MgZnSe2 [P3m1], -1% biaxial strain in the (0001) plane
functional: revTPSS
computed band gap: 1.9 eV

Ti3AlC [Pm-3m]
functional: rev-vdW-DF2
energy of formation: -0.6 eV/atom

BN [F-43m], at 2 GPa
functional: PBEsol
lattice constant a: 3.601 Å
density: 3.530 g/cm³
mean distance to the nearest neighbour: 1.559 Å
shortest distance from B to its first shell of neighbours: 1.559 Å
longest distance from B to its first shell of neighbours: 1.559 Å
change in volume: -0.513 %
lab value: BN (cubic, F-43m) at ambient pressure: a = 3.62 Å, density 3.5 g/cm³ (approximate)

rock-salt calcium sulfide [Fm-3m]
functional: PBE
volume: 23 Å³/atom
lab value: volume 23.03 Å³/atom (diffraction)

zinc-blende boron phosphide, at 10 GPa
functional: PBE
volume: 11 Å³/atom
lab value: BP (F-43m) at ambient pressure: volume 11.77 Å³/atom (diffraction)

BAlP2 [P-4m2]
functional: LDA
mean electron mass: 0.45 m_e

zinc-blende cadmium selenide [F-43m]
functional: PBEsol on HSE06 bands+SOC
electron mobility at 300 K (mean over directions): 751.3 cm²/(V s)
electron mobility at 300 K (in the strained plane, on average): 751.3 cm²/(V s)
electron mobility at 300 K (normal to the strained plane): 751.3 cm²/(V s)
hole mobility at 300 K (mean over directions): 50.31 cm²/(V s)
hole mobility at 300 K (in the strained plane, on average): 50.31 cm²/(V s)
hole mobility at 300 K (normal to the strained plane): 50.31 cm²/(V s)
lab value: electron mobility 500 cm²/(V s) (β, single crystal, 300 K, largest measured, nearly pure), hole mobility 10 cm²/(V s) (zincblende, intrinsic)

AlScYN3 [P3m1], -1% biaxial strain in the (0001) plane
functional: HSEsol
computed smallest direct gap: 2.486 eV